At the PET-OMAD-S (machine-learned potential) level, a rhombohedral YSc₂Pd₄Zn(112̄0) slab (R3̄m) (film thickness 9.1 Å) shows a surface energy of 1.20 J/m². According to rev-vdW-DF2, a nanosheet of monoclinic CrClBr₂ (C2/m) (thickness of 2 layers) has an ionization energy of 6.41 eV. At the SCAN+rVV10 level, an orthorhombic CaRhSn₂(001) slab (Cmcm) (film thickness 7.5 Å) (remark: doubtful) shows a work function of 4.06 eV. At the DFT (r2SCAN) level, a neutral cadmium vacancy (VCd) (site 1 of 3) in tetragonal Cd₅Se₃Te₂ (I4̄m2) (30-atom simulation cell, with respect to the elemental phases) (remark: doubtful: it includes the strain energy of another functional's geometry) shows a formation energy of 2.75 eV. According to PBEsol+D3(BJ), rhombohedral MgSnSi₂O₆ (R3) has a calculated smallest direct gap of 3.241 eV. At the DFT (PBEsol) level, zinc at the copper position (ZnCu) (site 2 of 3) in tetragonal Pd₄AuCu₃ (P4/mmm) (substitution level 1/12) shows a lattice constant a of 3.879 Å, a lattice constant c of 7.321 Å, a mean distance from the doped site to its 12 nearest neighbours of 2.653 Å and a change in volume per atom of 0.281 %. Experiment gives GaS (3-layer polytype, R-3m) a band gap of 2.55 eV (film, room-temperature photoluminescence). According to DFT (PBEsol), iridium at the gallium position (IrGa) in rhombohedral gallium monosulfide (GaS) (R3̄m) (substitution level 1/14) has a calculated widest gap near the Fermi level of 0.335 eV and a calculated gap between filled and empty levels of 0.335 eV. At the DFT (PBEsol) level, monoclinic Sr₂SiF₈ (C2/m) shows a formation energy of -3.63 eV per atom. At the DFT (r2SCAN) level, tetragonal Ba₂TmCu₃O₆ (P4/mmm) shows a calculated band gap of 0.00 eV. At the r2SCAN+SOC level, Li substituting for Si in Nb3Si2 (P4/mbm) (6.25% Li) shows a density of states within about 0.4 eV of the Fermi level of 0.493 states/eV per atom. At the DFT (LDA) level, rhenium at the iron position (ReFe) (site 1 of 2) in hexagonal BaFeO₃ (substitution level 1/6) shows a density of states within about 0.4 eV of the Fermi level of 0.393 states/eV per atom, a spin polarisation near the Fermi level of -20.20 %, a net spin moment of the cell of 16.99 μB and a largest spin moment on one atom of 3.478 μB. According to r2SCAN+SOC, neutral nitrogen at an interstitial site (Nᵢ) in hexagonal La₂RhSi₃ (P6/mmm) (24-atom simulation cell) has a density of states within about 0.4 eV of the Fermi level of 0.388 states/eV per atom. At the r2SCAN+D3(BJ)-ATM level, the (001) surface of MgZnS2 (Pnma) (6.9 Å film) shows an ionization energy of 6.45 eV. At the DFT (r2SCAN) level, triclinic SrCaMg₄Al₄N₈ (P1) shows a hole mass (harmonic mean over directions) of 1.180 m_e, a median energy of the optical transitions of 7.587 eV and an energy of mixing from CaMg2Al2N4 and SrMg2Al2N4 in the Cm structure of 2.510 meV/atom. According to DFT (LDA), layered lithium niobite has a calculated widest gap near the Fermi level of 1.628 eV and a calculated gap between filled and empty levels of 1.628 eV. At the DFT (r2SCAN) level, a monoclinic V₄Rh(001) slab (C2/m) (film thickness 15.7 Å) shows a surface energy of 3.02 J/m².